We ran DFT-PBE on Co8Ge5Si3 (R3) (at 9 GPa) and found that its volume is 11.3 Å³/atom.
When ZrHfS4 (P3m1, trigonal) is calculated with rev-vdW-DF2, the crystallographic density Dx is 4.898 g/cm³, the average nearest-neighbor distance is 2.554 angstrom, the unit-cell edge length a is 3.636 angstrom, the unit-cell edge length c is 23.57 angstrom and the avg. NN distance at the Hf site (6 neighbors) is 2.547 angstrom.
We ran BLYP on NbW3Si4 (Pmm2, orthorhombic) and found that its calculated VBM–CBM gap is 0.00 eV.
When Pb2SSe (Pmmn, orthorhombic) (at 1.5 GPa) is calculated with PBE+rVV10L, the calculated VBM–CBM gap is 0.32 eV. In experiments on PbS0.5Se0.5 (alloy, Fm-3m) at ambient pressure, the band gap is 0.33 eV (300 K).
When MgZnO2 (P3m1, trigonal) (P3m1 configuration, 25% heteroatomic pairs) is calculated with DFT-PBEsol, the unit-cell edge length a is 3.264 angstrom, the unit-cell edge length c is 10.29 angstrom, the crystallographic density Dx is 4.258 g/cm³ and the average nearest-neighbor distance is 1.973 angstrom.
We ran DFT-PBE on ReGe2 (I4/mmm, tetragonal) and found that its formation energy per atom is 0.26 eV atom⁻¹. In the lab, ReGe2 (phase not stated) shows a formation enthalpy of -8.37 kJ/mol (vapor-tension measurements).
When Mg2CdPb (Pmm2, orthorhombic) is calculated with DFT-PBE (remark: doubtful: the k-mesh, or the interpolation on it, may be too coarse), the DOS within ~0.2 eV of EF is 0.355 states/eV per atom and the average electron speed at the Fermi level is 9.649 10⁵ m/s.
When LaCu5 (P6/mmm) (on the lattice of LaCo5) is calculated with revTPSS, the DOS within ~0.2 eV of EF is 0.706 states/eV per atom.
We ran PET-OMat-S (machine-learned potential) on Hf2W2C3 (R-3m) and found that its incompressibility is 237 GPa.
We ran DFT (LDA) on Cu3Au-type Pt3Pb and found that its DOS within ~0.2 eV of EF is 0.276 states/eV per atom and its average electron speed at the Fermi level is 3.116 10⁵ m/s.
When HfZrO4 (P-4m2, tetragonal) (biaxially strained by -1% in the (001) plane) is calculated with HSE06@PBE, the calculated VBM–CBM gap is 6.35 eV.
When Ba2ZrTiO6 (P4/mmm) is calculated with DFT-PBE, the calculated VBM–CBM gap is 1.86 eV. When Ba2ZrTiO6 (alloy, Pm-3m) is measured, the band gap is 3.3 eV (diffuse reflectance).